- C2H2Cl4 (P21/c): r²SCAN+rVV10 computed bandgap energy 5.42 eV
- TaSi6CGe6 (Cm): DFT (PBEsol) computed bandgap energy 0.00 eV
- AlCuRu2 (P4/mmm): rSCAN computed bandgap energy 0.00 eV
- In2Ga3P4Sb (R3m), -1.5% uniaxial strain along [11-20]: DFT (PBEsol) computed bandgap energy 0.00 eV
- Ti4W5 (P-3m1), -1% biaxial strain in the (10-10) plane: HSE03 computed bandgap energy 0.00 eV
- Bi8PdZnRh2 (I4/mmm): OFR2 computed bandgap energy 0.00 eV
- Zr5Se4 (I4/m): DFT-LDA computed bandgap energy 0.00 eV
- C4H12Br4FeP (F-43m), at a pressure of 2 GPa: HISS computed bandgap energy 3.43 eV
- FeCo8 (I4/mmm): rMS-RPBEl computed bandgap energy 0.00 eV
- ZnMnSc6N2 (R32): HSE06 hybrid DFT computed bandgap energy 0.00 eV
- tetragonal InTe, +0.8% [001] uniaxial strain: DFT (PBEsol) computed bandgap energy 0.00 eV; vs experiment: unstrained InTe (tetragonal TlSe-type, I4/mcm): band gap = 0.4 eV (77 K, scanning tunnelling spectroscopy)
- Zn2Rh3Sb (P-3m1), -2.4% [11-20] uniaxial strain: HSE06 hybrid DFT computed bandgap energy 0.00 eV
- CeS2 (P4/nmm): HSE06 hybrid DFT computed bandgap energy 0.00 eV
- Ru3V5 (P4/mmm), (001) in-plane biaxial strain of +0.75%: DFT-LDA computed bandgap energy 0.00 eV
- IrFe5 (Amm2): SOGGA11 (remark: doubtful: the cell isn't fully relaxed) computed bandgap energy 0.00 eV
- NiLa4O8 (Cmmm): GW (G₀W₀@r²SCAN) computed bandgap energy 2.43 eV
- Ni3Te4 (R-3m), at a pressure of 20 GPa: HSE06 hybrid DFT computed bandgap energy 0.00 eV
- MnHf4 (I4/m): OFR2 computed bandgap energy 0.00 eV
- MoWSn2Se8 (P3m1), under +2.25% shear between [0001] and [1-100]: DFT-LDA computed bandgap energy 0.00 eV
- CuPdHf (I4mm), (110) in-plane biaxial strain of -0.5%: DFT (PBEsol) computed bandgap energy 0.00 eV
- CuAg3S2 (I41/a), +1.6% biaxial strain parallel to (001), zero out-of-plane strain: DFT (PBEsol) computed bandgap energy 1.03 eV; vs experiment: unstrained CuAg3S2 (room-temperature tetragonal, I41/amd): band gap = 1.05 eV (powder, 300 K, diffuse reflectance)
- SbNS2Cl6 (Immm): optB86b-vdW computed bandgap energy 1.76 eV
- Pt6Sc2B (Fm-3m): HSE06 hybrid DFT computed bandgap energy 0.00 eV
- Lu2Pt2O7 (Fd-3m), -1.2% biaxial strain in the (111) plane: HSE06 hybrid DFT computed bandgap energy 3.31 eV
- TiCo2NiO6 (R3): r²SCAN-L computed bandgap energy 0.66 eV
- BeCd5S3Te3 (Cm): r²SCANh computed bandgap energy 1.74 eV
- Cd3MgS2Se2 (R3m): HSE06 hybrid DFT computed bandgap energy 0.95 eV
- Cr7Ge (I4/mmm): SOGGA11 computed bandgap energy 0.00 eV
- V3B4 (Immm): AM05 computed bandgap energy 0.00 eV
- OsRuRh8 (P2/m), -2% biaxial strain in the (100) plane: r2SCAN meta-GGA computed bandgap energy 0.00 eV
- In3Sc2BN6 (P3m1): HSE06 hybrid DFT computed bandgap energy 1.62 eV
- BiLaO3 (P-3m1): HSE06 hybrid DFT computed bandgap energy 3.50 eV